DFT results

| formula | symmetry | system | experimental value | method | remark | result |
|---|---|---|---|---|---|---|
| MgZn3S4 | P3m1 | -3.6% uniaxial strain along [0001] | Zn0.75Mg0.25S (alloy, P63mc): band gap = 3.95 eV (film, 300 K, optical transmission) | GGA-PBE | - | calculated Eg (direct) 2.383 eV |
| Li2SrGa2 | I4/mmm | - | - | SCAN | doubtful: it includes the strain energy of another functional's geometry | ΔHf -0.33 eV per atom |
| TaWMo2N4 | P3m1 | - | - | GGA-PBEsol | - | cell volume per atom 10.0 Å³/atom |
| InTe (indium monotelluride) | P6_3/mmc | -2.4% biaxial strain in the (0001) plane | - | PBE+D3(BJ) | - | ΔE vs. the undeformed cell 8.683 meV per atom; average in-plane stress (tensile positive) -1.619 GPa |
| InGaO3 | R3c | +3% biaxial strain in the (0001) plane | - | GGA-PBEsol | without LO-TO splitting | top zone-centre optical mode 592 cm-1 |
| zinc-blende GeC | F-43m | +3.6% uniaxial strain along [111] | - | GGA-PBE | - | ε(0) 11.6 |
| RuNbO4 | Cmmm | +1.5% shear strain between [001] and [010] | - | GGA-PBE | - | magnetic moment 0.17 μB per atom |
| TaTiSi4 | F222 | - | - | GGA-PBE | - | ΔHf -0.52 eV per atom |
| MgCd3S2Se2 | Cm | - | - | PET-OMAD-S (machine-learned potential) | - | cell volume per atom 25.8 Å³/atom |
| LiLaAg2 | P4/mmm | - | - | GGA-PBEsol | - | ΔHf -0.10 eV per atom |
| CoNiCu | Imm2 | - | - | EAM (force field) | - | isotropic shear modulus μ (Hill approximation) 71.30 GPa; isotropic Young's modulus in the Voigt–Reuss–Hill (VRH) scheme 186.5 GPa; ν_VRH 0.308; longitudinal wave velocity of the polycrystalline aggregate 5.373 km s⁻¹; polycrystalline shear wave velocity 2.829 km s⁻¹; θD from elastic constants 420.2 K |
| AlBNAs | Pmm2 | at 8 GPa | - | GGA-PBEsol | - | cell volume per atom 11.5 Å³/atom |